First-principles data

PBEsol run on RuCuAl2 (Cm) (remark: without LO-TO splitting) finished: highest-frequency Γ mode without LO–TO splitting = 378 1/cm
r²SCAN run on Pd2Cu3In3 (P-62m) finished: atomic volume = 16.6 Å³ per atom
r²SCAN run on Li2LaBiTe4 (P2/m), on the lattice of Li2YBiTe4 finished: ε(0) = 54.8
optB86b-vdW run on CaPt2BP (I4mm) finished: DOS near E_F (about ±0.2 eV) = 0.439 states/eV per atom
rSCAN run on SrSc2ZrO6 (P-3m1) (remark: doubtful: it includes the strain energy of another functional's geometry) finished: heat of formation = -3.58 eV/atom
PBEsol run on V7Rh (Im-3m) finished: compression modulus = 218 GPa
SevenNet-l3i5 (machine-learned potential) run on CaSiO2S (P4mm) finished: polycrystalline shear modulus in the Voigt-Reuss-Hill approximation = 76.02 GPa, VRH Young's modulus = 187.5 GPa, elastic modulus C11 = 211.1 GPa, elastic modulus C12 = 97.25 GPa, elastic modulus C13 = 62.19 GPa, elastic modulus C33 = 194.0 GPa
evGW0@r2SCAN run on Sn4S5O (Cm) finished: computed band gap E_g = 2.06 eV
EAM (force field) run on Ti5Ni3 (P4/mmm) finished: polycrystalline shear modulus in the Voigt-Reuss-Hill approximation = 38.25 GPa, VRH Young's modulus = 103.6 GPa, elastic modulus C11 = 139.0 GPa, elastic modulus C12 = 106.6 GPa, elastic modulus C13 = 113.0 GPa, elastic modulus C33 = 128.4 GPa
HSE06 run on ordered ZnTe0.25Se0.75 (Cm) finished: electron effective mass m* = 0.18 m_0
GLLB-SC run on Be3ZnSe4 (P-43m), at 10 GPa finished: computed band gap E_g = 4.01 eV
HSE06 run on CuGaI4 (I-4), at 2 GPa finished: a = 5.954 Å, length of lattice vector c = 11.40 Å, calculated density = 5.265 g/cm^3, mean NN distance = 2.563 Å, shortest Ga–neighbor distance in the first coordination shell = 2.557 Å, maximum distance from Ga to its first-shell neighbors = 2.557 Å; vs observed: CuGaI4 (I-4) at ambient pressure: a = 6.123, c = 11.497 Å (diffraction)
vdW-DF3-opt2 run on InAuSn (I4/mmm) finished: heat of formation = -0.09 eV/atom
WC run on GaBP2 (P3m1), +2% uniaxial strain along [1-100], other dimensions held finished: computed band gap E_g = 0.30 eV
HSE06+D3(BJ) run on Al4SeS3H4 (P1) (remark: doubtful: the cell and its end members may not have kept one structure) finished: mixing enthalpy with respect to P1 AlSeH and P1 AlSH = 3.370 meV atom⁻¹
HSE06 run on BaGe2 (P-3m1), on the lattice of BaSi2 (remark: without LO-TO splitting) finished: highest-frequency Γ mode without LO–TO splitting = 259 1/cm
HSE06+D3 run on SiH3I (Pmn21), at 3 GPa finished: wavenumber of the lowest-lying optical phonon at the Brillouin zone centre (negative if imaginary) = 51.32 1/cm
r²SCAN run on ordered AgTe0.25S1.75 (P1) finished: heat of formation = -0.06 eV/atom
PET-OMat-S (machine-learned potential) run on Zr2TiCo6Sn3 (Immm) finished: speed of sound (shear waves, polycrystal) = 3.107 km s⁻¹, θ_D^el = 416.0 K
r²SCAN run on Nb2Pt (I4/mcm), +1.6% biaxial strain in the (001) plane, other dimensions held finished: wavenumber of the lowest-lying optical phonon at the Brillouin zone centre (negative if imaginary) = 86.37 1/cm
PBEsol run on Nb3V2Cr (P2/m) finished: computed band gap E_g = 0.00 eV
MS-PBEl run on Ti2TaMo3 (P2/m) (remark: doubtful: it includes the strain energy of another functional's geometry) finished: heat of formation = -0.07 eV/atom
HSE12 run on La3AuGa2 (P4/mmm) finished: atomic volume = 27.0 Å³ per atom
PET-MAD-S 1.6 (machine-learned potential) run on Rb2Ra2S2O (Cm) finished: compression modulus = 20 GPa
rVV10 run on InSnO3 (P-31m) finished: orientationally averaged effective hole mass (harmonic average) = 0.801 m_0, polycrystalline shear modulus in the Voigt-Reuss-Hill approximation = 24.72 GPa, VRH Young's modulus = 67.08 GPa, elastic modulus C11 = 148.7 GPa, elastic modulus C12 = 60.78 GPa
SevenNet-l3i5 (machine-learned potential) run on TiAl2Si (I4/mmm) finished: wavenumber of the lowest-lying optical phonon at the Brillouin zone centre (negative if imaginary) = 125.2 1/cm
r²SCAN run on ScAgW2O8 (I-4m2), at 7.5 GPa (remark: without LO-TO splitting) finished: highest-frequency Γ mode without LO–TO splitting = 1008 1/cm
HSE06 run on Mg2Cd3S3Se2 (R3m), +3% biaxial strain in the (0001) plane finished: computed E_g^dir = 1.957 eV, total energy per atom referenced to zero strain = 13.49 meV atom⁻¹, average in-plane stress (tensile positive) = 2.733 GPa
mBJ run on ScO2 (C2/m), +3% uniaxial strain along [100] finished: computed E_g^dir = 4.834 eV
r²SCAN run on HfGeSe4 (I4_1/a) (remark: without LO-TO splitting) finished: highest-frequency Γ mode without LO–TO splitting = 253 1/cm
r²SCAN run on CdZn4Se5 (R3m), -0.75% biaxial strain in the (0001) plane finished: atomic volume = 23.6 Å³ per atom
PBEsol run on Na2TiF6 (P-62m) finished: wavenumber of the lowest-lying optical phonon at the Brillouin zone centre (negative if imaginary) = 69.14 1/cm, relative permittivity ε_r (electronic contribution, averaged over directions) = 2.771, zero-frequency electronic refractive index (directional average) = 1.665, linear birefringence (e-ray index minus o-ray index) = 0.147; vs observed: Na2TiF6 (P321): refractive index 1.412 (at 589 nm, least principal value)